According to r²SCAN, TiMo₃ (P4/mmm, tetragonal) has a ρ0λ averaged over transport directions of 6.431 10⁻¹⁶ Ω m², an in-plane ρ0 × λ (⊥ c) of 6.542 10⁻¹⁶ Ω m², a bulk resistivity × MFP, c direction of 6.220 10⁻¹⁶ Ω m², a Poisson's ratio (Hill) of 0.361, a polycrystalline P-wave velocity of 6.008 km/s and a transverse sound velocity vt of the polycrystalline aggregate of 2.799 km/s.
At the PBEsol level, TaMoC₂ (P-6m2, hexagonal) shows a ρ0λ averaged over transport directions of 10.36 10⁻¹⁶ Ω m², an in-plane ρ0 × λ (⊥ c) of 8.437 10⁻¹⁶ Ω m², a bulk resistivity × MFP, c direction of 19.00 10⁻¹⁶ Ω m², a Poisson's ratio (Hill) of 0.259, a polycrystalline P-wave velocity of 7.169 km/s and a transverse sound velocity vt of the polycrystalline aggregate of 4.089 km/s.
According to PBEsol, InCu₂Sb (P-6m2, hexagonal) has a ρ0λ averaged over transport directions of 11.09 10⁻¹⁶ Ω m², an in-plane ρ0 × λ (⊥ c) of 9.915 10⁻¹⁶ Ω m², a bulk resistivity × MFP, c direction of 14.55 10⁻¹⁶ Ω m², a Poisson's ratio (Hill) of 0.308, a polycrystalline P-wave velocity of 4.226 km/s and a transverse sound velocity vt of the polycrystalline aggregate of 2.225 km/s.
According to r²SCAN, CuTaW₂ (P4mm, tetragonal) has a ρ0λ averaged over transport directions of 19.71 10⁻¹⁶ Ω m², an in-plane ρ0 × λ (⊥ c) of 20.05 10⁻¹⁶ Ω m², a bulk resistivity × MFP, c direction of 19.06 10⁻¹⁶ Ω m², a Poisson's ratio (Hill) of 0.313, a polycrystalline P-wave velocity of 4.878 km/s and a transverse sound velocity vt of the polycrystalline aggregate of 2.543 km/s.
According to PBEsol, NbRu₂ (I4/mmm, tetragonal) has a ρ0λ averaged over transport directions of 8.281 10⁻¹⁶ Ω m², an in-plane ρ0 × λ (⊥ c) of 6.755 10⁻¹⁶ Ω m², a bulk resistivity × MFP, c direction of 15.11 10⁻¹⁶ Ω m², a Poisson's ratio (Hill) of 0.372, a polycrystalline P-wave velocity of 5.768 km/s and a transverse sound velocity vt of the polycrystalline aggregate of 2.605 km/s.
At the PBEsol level, TaSiC₂ (R-3m, rhombohedral) shows a ρ0λ averaged over transport directions of 10.43 10⁻¹⁶ Ω m², an in-plane ρ0 × λ (⊥ c) of 11.68 10⁻¹⁶ Ω m², a bulk resistivity × MFP, c direction of 8.583 10⁻¹⁶ Ω m², a Poisson's ratio (Hill) of 0.242, a polycrystalline P-wave velocity of 7.320 km/s and a transverse sound velocity vt of the polycrystalline aggregate of 4.272 km/s.
At the PBEsol level, IrAgCu₂ (P3m1, trigonal) shows a ρ0λ averaged over transport directions of 7.720 10⁻¹⁶ Ω m², an in-plane ρ0 × λ (⊥ c) of 6.551 10⁻¹⁶ Ω m², a bulk resistivity × MFP, c direction of 12.00 10⁻¹⁶ Ω m², a Poisson's ratio (Hill) of 0.346, a polycrystalline P-wave velocity of 4.659 km/s and a transverse sound velocity vt of the polycrystalline aggregate of 2.260 km/s.
At the r²SCAN level, HfNbN2 (P-6m2) shows a ρ0λ averaged over transport directions of 13.52 10⁻¹⁶ Ω m², an in-plane ρ0 × λ (⊥ c) of 18.79 10⁻¹⁶ Ω m², a bulk resistivity × MFP, c direction of 8.665 10⁻¹⁶ Ω m², a Poisson's ratio (Hill) of 0.257, a polycrystalline P-wave velocity of 6.896 km/s and a transverse sound velocity vt of the polycrystalline aggregate of 3.945 km/s.
At the PBEsol level, PdAgSn₂ (P-3m1, trigonal) shows a ρ0λ averaged over transport directions of 10.78 10⁻¹⁶ Ω m², an in-plane ρ0 × λ (⊥ c) of 9.727 10⁻¹⁶ Ω m², a bulk resistivity × MFP, c direction of 13.74 10⁻¹⁶ Ω m², a Poisson's ratio (Hill) of 0.383, a polycrystalline P-wave velocity of 3.732 km/s and a transverse sound velocity vt of the polycrystalline aggregate of 1.628 km/s.
At the PBEsol level, hexagonal tantalum diboride shows a ρ0λ averaged over transport directions of 5.820 10⁻¹⁶ Ω m², an in-plane ρ0 × λ (⊥ c) of 5.874 10⁻¹⁶ Ω m², a bulk resistivity × MFP, c direction of 5.715 10⁻¹⁶ Ω m², a Poisson's ratio (Hill) of 0.227, a polycrystalline P-wave velocity of 6.965 km/s and a transverse sound velocity vt of the polycrystalline aggregate of 4.141 km/s.
At the PBEsol level, HfNbC₂ (P-3m1, trigonal) shows a ρ0λ averaged over transport directions of 12.84 10⁻¹⁶ Ω m², an in-plane ρ0 × λ (⊥ c) of 11.41 10⁻¹⁶ Ω m², a bulk resistivity × MFP, c direction of 17.12 10⁻¹⁶ Ω m², a Poisson's ratio (Hill) of 0.246, a polycrystalline P-wave velocity of 6.807 km/s and a transverse sound velocity vt of the polycrystalline aggregate of 3.951 km/s.
According to r²SCAN, TaNb₂ (I4/mmm, tetragonal) (at the lattice parameters of TaMo₂) has a ρ0λ averaged over transport directions of 4.257 10⁻¹⁶ Ω m², an in-plane ρ0 × λ (⊥ c) of 3.954 10⁻¹⁶ Ω m², a bulk resistivity × MFP, c direction of 5.025 10⁻¹⁶ Ω m², a Poisson's ratio (Hill) of 0.399, a polycrystalline P-wave velocity of 5.181 km/s and a transverse sound velocity vt of the polycrystalline aggregate of 2.124 km/s.
At the r²SCAN level, ε-titanium hydride (I4/mmm, tetragonal) shows a ρ0λ averaged over transport directions of 15.90 10⁻¹⁶ Ω m², an in-plane ρ0 × λ (⊥ c) of 16.58 10⁻¹⁶ Ω m², a bulk resistivity × MFP, c direction of 14.69 10⁻¹⁶ Ω m², a Poisson's ratio (Hill) of 0.423, a polycrystalline P-wave velocity of 6.823 km/s and a transverse sound velocity vt of the polycrystalline aggregate of 2.498 km/s.
According to PBEsol, MoRhAl₂ (P4/mmm, tetragonal) has a ρ0λ averaged over transport directions of 7.865 10⁻¹⁶ Ω m², an in-plane ρ0 × λ (⊥ c) of 9.258 10⁻¹⁶ Ω m², a bulk resistivity × MFP, c direction of 6.045 10⁻¹⁶ Ω m², a Poisson's ratio (Hill) of 0.281, a polycrystalline P-wave velocity of 6.594 km/s and a transverse sound velocity vt of the polycrystalline aggregate of 3.639 km/s.
At the PBEsol level, W₂GeSi (P-6m2, hexagonal) shows a ρ0λ averaged over transport directions of 19.00 10⁻¹⁶ Ω m², an in-plane ρ0 × λ (⊥ c) of 23.48 10⁻¹⁶ Ω m², a bulk resistivity × MFP, c direction of 13.74 10⁻¹⁶ Ω m², a Poisson's ratio (Hill) of 0.278, a polycrystalline P-wave velocity of 5.431 km/s and a transverse sound velocity vt of the polycrystalline aggregate of 3.010 km/s.
According to PBEsol, ZrNbC (R3m, rhombohedral) has a ρ0λ averaged over transport directions of 10.92 10⁻¹⁶ Ω m², an in-plane ρ0 × λ (⊥ c) of 12.33 10⁻¹⁶ Ω m², a bulk resistivity × MFP, c direction of 8.883 10⁻¹⁶ Ω m², a Poisson's ratio (Hill) of 0.383, a polycrystalline P-wave velocity of 5.657 km/s and a transverse sound velocity vt of the polycrystalline aggregate of 2.464 km/s.
At the PBEsol level, TiAgAl₂ (P4/mmm, tetragonal) shows a ρ0λ averaged over transport directions of 13.66 10⁻¹⁶ Ω m², an in-plane ρ0 × λ (⊥ c) of 16.58 10⁻¹⁶ Ω m², a bulk resistivity × MFP, c direction of 10.11 10⁻¹⁶ Ω m², a Poisson's ratio (Hill) of 0.269, a polycrystalline P-wave velocity of 6.111 km/s and a transverse sound velocity vt of the polycrystalline aggregate of 3.437 km/s.
At the r²SCAN level, HfTiCN (P4/mmm, tetragonal) shows a ρ0λ averaged over transport directions of 10.32 10⁻¹⁶ Ω m², an in-plane ρ0 × λ (⊥ c) of 10.57 10⁻¹⁶ Ω m², a bulk resistivity × MFP, c direction of 9.857 10⁻¹⁶ Ω m², a Poisson's ratio (Hill) of 0.199, a polycrystalline P-wave velocity of 7.523 km/s and a transverse sound velocity vt of the polycrystalline aggregate of 4.613 km/s. Experiment gives HfTiCN (alloy, Fm-3m) a Poisson's ratio of 0.21 (sound velocity).
According to PBEsol, Ti₂RuCu (P4mm, tetragonal) has a ρ0λ averaged over transport directions of 9.863 10⁻¹⁶ Ω m², an in-plane ρ0 × λ (⊥ c) of 10.57 10⁻¹⁶ Ω m², a bulk resistivity × MFP, c direction of 8.699 10⁻¹⁶ Ω m², a Poisson's ratio (Hill) of 0.315, a polycrystalline P-wave velocity of 5.873 km/s and a transverse sound velocity vt of the polycrystalline aggregate of 3.050 km/s.
According to PBEsol, AlB2-type molybdenum diboride has a ρ0λ averaged over transport directions of 5.177 10⁻¹⁶ Ω m², an in-plane ρ0 × λ (⊥ c) of 5.537 10⁻¹⁶ Ω m², a bulk resistivity × MFP, c direction of 4.583 10⁻¹⁶ Ω m², a Poisson's ratio (Hill) of 0.267, a polycrystalline P-wave velocity of 8.585 km/s and a transverse sound velocity vt of the polycrystalline aggregate of 4.839 km/s.
According to r²SCAN, NbMo2 (P-3m1) has a ρ0λ averaged over transport directions of 7.255 10⁻¹⁶ Ω m², an in-plane ρ0 × λ (⊥ c) of 7.410 10⁻¹⁶ Ω m², a bulk resistivity × MFP, c direction of 6.965 10⁻¹⁶ Ω m², a Poisson's ratio (Hill) of 0.321, a polycrystalline P-wave velocity of 6.180 km/s and a transverse sound velocity vt of the polycrystalline aggregate of 3.176 km/s.
According to PBEsol, HfZrCSi (P4/mmm, tetragonal) has a ρ0λ averaged over transport directions of 30.80 10⁻¹⁶ Ω m², an in-plane ρ0 × λ (⊥ c) of 27.90 10⁻¹⁶ Ω m², a bulk resistivity × MFP, c direction of 38.89 10⁻¹⁶ Ω m², a Poisson's ratio (Hill) of 0.254, a polycrystalline P-wave velocity of 5.910 km/s and a transverse sound velocity vt of the polycrystalline aggregate of 3.393 km/s.
At the PBEsol level, TaNbGe (P3m1, trigonal) shows a ρ0λ averaged over transport directions of 13.79 10⁻¹⁶ Ω m², an in-plane ρ0 × λ (⊥ c) of 13.38 10⁻¹⁶ Ω m², a bulk resistivity × MFP, c direction of 14.70 10⁻¹⁶ Ω m², a Poisson's ratio (Hill) of 0.394, a polycrystalline P-wave velocity of 4.509 km/s and a transverse sound velocity vt of the polycrystalline aggregate of 1.887 km/s.
At the r²SCAN level, TiWN (P3m1, trigonal) shows a ρ0λ averaged over transport directions of 9.893 10⁻¹⁶ Ω m², an in-plane ρ0 × λ (⊥ c) of 10.34 10⁻¹⁶ Ω m², a bulk resistivity × MFP, c direction of 9.113 10⁻¹⁶ Ω m², a Poisson's ratio (Hill) of 0.283, a polycrystalline P-wave velocity of 6.412 km/s and a transverse sound velocity vt of the polycrystalline aggregate of 3.525 km/s.